{"formula": "rocksalt BeO", "xc": "TPSS", "remark": "doubtful: it includes the strain energy of another functional's geometry", "energy relative to the P42/mnm structure [meV/atom]": 394.8}
{"formula": "Ba3Au4In2", "sg": "C2/m", "xc": "PET-OMAD-S (machine-learned potential)", "bulk modulus [GPa]": 46}
{"formula": "HfPt6Ag", "sg": "Cmmm", "case": "Cmmm order", "xc": "MACE-MPA-0 (machine-learned potential)", "formation energy [eV/atom]": -0.55}
{"formula": "Lu6O3N2", "sg": "C2/m", "xc": "r2SCAN", "lattice constant a [Å]": 5.774, "lattice constant b [Å]": 9.982, "lattice constant c [Å]": 5.766, "density [g/cm³]": 11.93, "mean distance to the nearest neighbour [Å]": 2.305, "β of the conventional cell [°]": 109.4}
{"formula": "half-Heusler NbIrGe", "xc": "LDA", "bulk modulus [GPa]": 217}
{"formula": "TaTi3Si2", "sg": "Fmm2", "xc": "PET-OMat-S (machine-learned potential)", "remark": "without LO-TO splitting", "highest zone-center phonon [cm-1]": 436}
{"formula": "NaPbTiBiO6", "sg": "F-43m", "xc": "mBJ", "electron effective mass [m_e]": 0.33}
{"formula": "CoV", "sg": "Pm-3m", "case": "+0.5% uniaxial strain along [110]", "xc": "CHGNet 0.3.0 (machine-learned potential)", "volume [Å³/atom]": 12.1}
{"formula": "tetragonal CaTiO3", "sg": "I4/mcm", "case": "+1.5% uniaxial strain along [110], other dimensions held", "xc": "r2SCAN", "energy relative to the unstrained cell [meV/atom]": 2.561, "uniaxial stress, positive in tension [GPa]": 4.786}
{"formula": "RbAuC2", "sg": "P4/mmm", "xc": "r2SCAN", "volume [Å³/atom]": 26.2}
{"formula": "CaHfPb2O6", "sg": "P4mm", "case": "on the lattice of BaHfPb2O6", "xc": "r2SCANh", "calculated band gap [eV]": 2.05}
{"formula": "Sr3Ca5Ni2S12", "sg": "R32", "case": "-2.4% biaxial strain in the (11-20) plane", "xc": "PBEsol", "calculated smallest direct gap [eV]": 0.182}
{"formula": "Rh3Ag2In", "sg": "P4/mmm", "xc": "r2SCAN", "formation energy [eV/atom]": 0.10}
{"formula": "Mg2Pb3Se3S2", "sg": "Imm2", "case": "+1.5% uniaxial strain along [100]", "xc": "HSE06", "calculated band gap [eV]": 1.28}
{"formula": "Cd3In", "sg": "Pm-3m", "case": "+2.4% biaxial strain in the (001) plane", "xc": "SevenNet-l3i5 (machine-learned potential)", "energy relative to the unstrained cell [meV/atom]": 1.118, "mean in-plane stress, positive in tension [GPa]": 0.328}
{"formula": "Ge3Si", "sg": "P21/m", "xc": "Tersoff (force field)", "volume [Å³/atom]": 21.9}
{"formula": "Ag2AuGa4", "sg": "C2/m", "xc": "optB88-vdW", "density of states within about 0.2 eV of the Fermi level [states/eV per atom]": 0.319}
{"formula": "Sc2SiO", "sg": "R-3m", "xc": "LAK", "remark": "doubtful: it includes the strain energy of another functional's geometry", "formation energy [eV/atom]": -1.72}
{"formula": "SrHOCl", "sg": "P63mc", "case": "+2.25% biaxial strain in the (11-20) plane", "xc": "sX-LDA", "calculated smallest direct gap [eV]": 5.844}
{"formula": "CFN", "sg": "Imm2", "xc": "HSE03", "remark": "doubtful", "hole mass (harmonic mean over directions) [m_e]": 4.059}
{"formula": "YCoZn4", "sg": "F-43m", "xc": "HSE06", "volume [Å³/atom]": 15.5}
{"formula": "RuCo3NiAg3", "sg": "P1", "case": "P1 order with 43% unlike pairs", "xc": "PBEsol", "density of states within about 0.4 eV of the Fermi level [states/eV per atom]": 1.037, "spin polarisation near the Fermi level [%]": -49.12, "largest spin moment on one atom [μB]": 1.808, "energy relative to the P1 order with 40% unlike pairs [meV/atom]": -0.193}
{"formula": "CdSiP2", "sg": "I-42d", "case": "+1.5% biaxial strain in the (001) plane", "xc": "HSE06", "calculated smallest direct gap [eV]": 1.877, "hole mass (harmonic mean over directions) [m_e]": 0.289, "energy relative to the unstrained cell [meV/atom]": 3.102, "mean in-plane stress, positive in tension [GPa]": 1.532, "measured": "unstrained CdSiP2 (chalcopyrite, I-42d): smallest direct gap 2.65 eV (293 K, thermoreflectance), hole mass 0.7 m_e"}
{"formula": "Zr2RhCu3Al2", "sg": "P3m1", "xc": "optPBE-vdW", "calculated band gap [eV]": 0.00}
{"formula": "Mn3Ge", "sg": "P63/mmc", "case": "+0.8% uniaxial strain along [1-100]", "xc": "PBEsol", "calculated band gap [eV]": 0.00, "measured": "unstrained Mn3Ge (phase not stated): band gap 0 eV (a metal, no gap)"}
{"formula": "Li3AcSb2", "sg": "P-3m1", "case": "on the lattice of Li3AcBi2", "xc": "N12-SX", "calculated band gap [eV]": 0.50}
{"formula": "CrMnAs2", "sg": "Pmn21", "xc": "HSE06", "remark": "doubtful: it relaxed to a cell whose proportions differ from the given one's by over 8%", "calculated band gap [eV]": 0.00}
{"formula": "Pd2SeS3", "sg": "P21", "case": "-0.8% biaxial strain in the (001) plane", "xc": "OFR2", "remark": "doubtful: the gap is so narrow that the bands may be crossed or inverted", "calculated band gap [eV]": 0.11}
{"formula": "ZrS", "sg": "P-62m", "xc": "RPA@r2SCAN", "formation energy [eV/atom]": -1.59}
{"formula": "La4Zn3", "sg": "R-3", "xc": "PET-MAD-S 1.6 (machine-learned potential)", "lowest optical phonon at the zone centre (negative if imaginary) [cm⁻¹]": -59.62}
{"formula": "CuAgGa2S3Te", "sg": "Cm", "xc": "MACE-MPA-0+D3(BJ) (machine-learned potential)", "remark": "without LO-TO splitting", "highest zone-center phonon [cm-1]": 313}
{"formula": "C7H7NO2S4", "sg": "P21/c", "xc": "CHGNet 0.3.0+D3(BJ) (machine-learned potential)", "volume [Å³/atom]": 11.9, "measured": "volume 11.97 Å³/atom (100 K, diffraction)"}